DFT results

Compound; Symmetry; System; Method; Remark; Work function [eV]; measured
(100) FeTeS surface; Pmn2₁, No. 31; 9.0 Å film; DFT-PBEsol; doubtful; 4.93; -
(001) WMo surface; Imma, No. 74; 13.3 Å film; DFT-r2SCAN; -; 4.74; -
GeP; -; neutral Ge_{P} center (site 3 of 3) in a sheet, 36-atom cell; DFT-PBE; -; 5.60; -
(001) B20 NiSi surface; -; 8.9 Å film; DFT-r2SCAN; -; 4.81; NiSi (Pnma): work function 4.82 eV
Mo₄S₃Te₅; -; As_{Te} center (site 2 of 5) in a sheet, 20% As; DFT-PBEsol; doubtful; 5.00; -
(010) TiPdSi₂ surface; Pmn2₁, No. 31; 17.2 Å film; DFT-PBEsol; -; 4.69; -
BaFe2S3; Cmcm; (110) surface, 20.3 Å film; DFT-PBE; doubtful; 3.40; -
(100) AgCuIn₄ surface; I422, No. 97; 13.8 Å film; vdW-DF2; -; 3.94; -
(110) HfZrC₂ surface; P4/mmm, No. 123; 4.6 Å film; DFT-PBE; doubtful; 3.03; -
(010) Sb₂SeTe₂ surface; Cm, No. 8; 6.3 Å film; DFT-PBE; -; 4.62; -
(010) BeVMn surface; Ama2, No. 40; 7.7 Å film; DFT-PBEsol; doubtful; 4.34; -
(11-20) Li₅In₄ surface; P-3m1, No. 164; 4.7 Å film; DFT-PBEsol; -; 3.27; -
(10-10) LiAgF₂ surface; R-3m, No. 166; 3.4 Å film; DFT-PBEsol; -; 4.91; -
(010) TaWMo surface; Fmm2, No. 42; 9.2 Å film; DFT-PBE; -; 4.65; -
In; -; (111) slab, about 8 Å thick; LDA+SOC; -; 4.14; -
(001) eta-AuSn₄ surface; Ccce, No. 68; 6.5 Å film; DFT-r2SCAN; -; 4.15; -
(110) PtCuO₂ surface; Pmna, No. 53; 9.9 Å film; DFT-PBE; -; 5.08; -
Cd3S2Se; P-3m1; (11-20) surface, 5.8 Å film; DFT-r2SCAN; -; 4.98; -
MoO2; Fd-3m; (001) surface, 6.1 Å film; LDA+U; -; 5.34; MoO2 (monoclinic distorted rutile, P21/c): work function 5.15 eV (VLEED)
(111) Pt₃Hg surface; Pm-3m, No. 221; 4.6 Å film; DFT-r2SCAN; -; 5.16; -
(110) MoCoSi surface; F-43m, No. 216; 3.9 Å film; DFT-r2SCAN; doubtful; 4.61; -
(100) FeB-type ZrSi surface; -; 14.0 Å film; DFT-PBEsol; -; 2.30; -
(001) Co surface; Fm-3m, No. 225; 6.9 Å film; DFT-PBE; -; 4.59; Co (fcc, Fm-3m): work function 5 eV
(100) AlPb surface; C2/m, No. 12; 5.3 Å film; DFT-PBE; -; 3.75; -